Computed values

With optB88-vdW, we obtain for 3R-WS$_{2}$ in No. 160 (+1% biaxial strain parallel to (10$\bar{1}$0)) an elastic strain energy of 1.669 meV per atom and a mean in-plane stress (negative in compression) of 1.422 GPa.

With DFT-PBEsol, we obtain for gallium aluminum arsenide (GaAl$_{2}$As$_{3}$) in No. 44 a d$_{max}$ from Ga to its first coordination shell of 2.467 angstrom.

Calculations on manganese gold gallium carbide (Mn$_{6}$AuGaC$_{2}$) in No. 123 (+1% biaxial strain parallel to (100)) with SevenNet-l3i5 (machine-learned potential) yield an elastic strain energy of 1.953 meV per atom and a mean in-plane stress (negative in compression) of 2.583 GPa.

With SevenNet-0 (machine-learned potential), we obtain for scandium indium aluminum oxide (Sc$_{2}$InAlO$_{6}$) in No. 146 (-1% biaxial strain parallel to (0001)) an elastic strain energy of 2.525 meV per atom and a mean in-plane stress (negative in compression) of -3.586 GPa.

Calculations on Be$_{3}$CS in No. 156 (-3.6% biaxial strain parallel to (0001)) with PBE+D3(BJ) yield an elastic strain energy of 33.27 meV per atom and a mean in-plane stress (negative in compression) of -15.74 GPa.

Calculations on ordered Ta$_{0.5}$Nb$_{0.5}$Co$_{2}$ in No. 187 ((0001) biaxial strain, ε$_{∥}$ = +2%, ε$_{⊥}$ = 0) with DFT-PBEsol (remark: doubtful) yield an elastic strain energy of 15.18 meV per atom.

With PET-OMat-S (machine-learned potential), we obtain for BiNb$_{2}$AsS$_{4}$ in No. 164 a bulk modulus K of 91 GPa.

Calculations on ordered HgS$_{0.5}$Se$_{0.5}$ in No. 123 with SevenNet-0 (machine-learned potential) yield a lowest ω$_{opt}$(Γ) (< 0 if imaginary) of -68.46 cm⁻¹.

With DFT (LDA), we obtain for TiTaCo$_{6}$ intermetallic in No. 123 a length of lattice vector a of 3.531 angstrom, a c of 7.031 angstrom, a theoretical density of 11.04 g cm⁻³ and an average distance from each atom to its closest neighbor of 2.474 angstrom.

Calculations on B2 LiF with DFT-PBEsol yield an E − E$_{rocksalt}$ of 282.6 meV per atom.

With DFT-PBE, we obtain for NaCl-type ScAs a bulk modulus K of 86 GPa.

Calculations on PtAu intermetallic in No. 6 with DFT-PBEsol yield a length of lattice vector a of 5.632 angstrom, a cell parameter along the b axis of 4.010 angstrom, a c of 6.260 angstrom, a theoretical density of 20.46 g cm⁻³, an average distance from each atom to its closest neighbor of 2.785 angstrom and a conventional unit-cell parameter β of 115.8 °.

Calculations on ordered WS$_{1.75}$Te$_{0.25}$ in No. 8 (ε_[100] = +1.6%, uniaxial) with PET-MAD-S 1.6+D3(BJ) (machine-learned potential) yield an elastic strain energy of 3.210 meV per atom and an applied uniaxial stress (σ > 0 for tension) of 3.368 GPa.

Calculations on platinum thallium sulfide (Pt$_{2}$TlS$_{3}$) in No. 164 (+0.75% biaxial strain parallel to (0001)) with SevenNet-l3i5 (machine-learned potential) yield an elastic strain energy of 0.772 meV per atom and a mean in-plane stress (negative in compression) of 0.706 GPa.

With r2SCAN+rVV10, we obtain for tin hafnium oxide (SnHfO$_{4}$) in No. 113 an effective mass of electrons of 0.42 m_0.

Calculations on mercury lead selenide (HgPbSe$_{2}$) in No. 156 with DFT-PBE (remark: without LO-TO splitting) yield a highest optical phonon frequency at Γ of 157 cm⁻¹.

With optB88-vdW, we obtain for CsRbClI in No. 99 (remark: without LO-TO splitting) a highest optical phonon frequency at Γ of 98 cm⁻¹.

Calculations on Cu2NiSnS4 in I-4 (-2.25% biaxial strain in the (001) plane) with DFT-PBEsol yield a volume per atom of 18.1 Å3/atom.

With DFT-r2SCAN, we obtain for lanthanum cobalt oxide (La$_{4}$CoO$_{7}$) in No. 12 a magnetic moment per atom of 0.00 μB/atom.

With DFT-r2SCAN, we obtain for a free-standing 2D crystal of B$_{2}$PN (-3% equibiaxial in-plane strain) a CBM depth below vacuum of 2.80 eV.

Calculations on nickel silicide (NiSi) in No. 59 (ε_[010] = +3.6%, uniaxial) with DFT-PBE yield a volume per atom of 11.7 Å3/atom. As measured, unstrained NiSi (Pnma) has a volume of 12.09 Å³/atom (diffraction).

Calculations on lanthanum rhenium oxide (La$_{3}$ReO$_{8}$) in No. 63 (ε_[100] = +0.5%, uniaxial) with MACE-MPA-0+D3(BJ) (machine-learned potential) yield an elastic strain energy of 0.106 meV per atom and an applied uniaxial stress (σ > 0 for tension) of 0.482 GPa.

With r2SCAN+rVV10, we obtain for 2H-Si a volume per atom of 20.0 Å3/atom. Experiment gives Si (Fd-3m) a volume of 20.02 Å³/atom (298 K, diffraction).

With DFT-PBEsol, we obtain for strontium zirconium tin oxide (Sr$_{2}$ZrSnO$_{6}$) in No. 124 a relative energy vs. I4/m ordering of 7.717 meV per atom.

With DFT-PBEsol, we obtain for Mg$_{2}$Zn$_{2}$SeTe$_{3}$ in No. 6 (+2% biaxial strain parallel to (001)) a computed bandgap energy of 0.70 eV.

Calculations on SiO$_{2}$ in No. 198 with DFT-PBE yield a volume per atom of 15.7 Å3/atom. Experimentally, it has a volume of 15.29 Å³/atom (diffraction).

With GFN1-xTB (tight binding), we obtain for Ti$_{3}$GeO$_{8}$ in No. 65 (-2.4% biaxial strain parallel to (010)) a volume per atom of 9.0 Å3/atom.

With GFN1-xTB (tight binding), we obtain for ordered Ge$_{0.2}$Si$_{0.8}$C in No. 160 (in the SnSi$_{4}$C$_{5}$ lattice) an effective mass of electrons of 0.59 m_0.

With DFT-PBEsol, we obtain for zirconium carbide (Zr$_{3}$C$_{2}$) in No. 194 (at a pressure of 4 GPa) a volume per atom of 15.0 Å3/atom.

With MACE-MPA-0 (machine-learned potential), we obtain for cesium thallium niobium oxide (CsTlNb$_{2}$O$_{7}$) in No. 123 an E$_{f}$ of -2.13 eV per atom.

With DFT-PBEsol, we obtain for CsCaI$_{2}$Br in No. 47 ((001) biaxial strain, ε$_{∥}$ = +2%, ε$_{⊥}$ = 0) (remark: without LO-TO splitting) a highest optical phonon frequency at Γ of 193 cm⁻¹.

With PET-MAD-S 1.6 (machine-learned potential), we obtain for zinc sulfide (ZnS) in No. 194 an E$_{f}$ of -0.70 eV per atom. Experiment gives ZnS (sphalerite, F-43m) a formation enthalpy of -205.98 kJ/mol (298.15 K).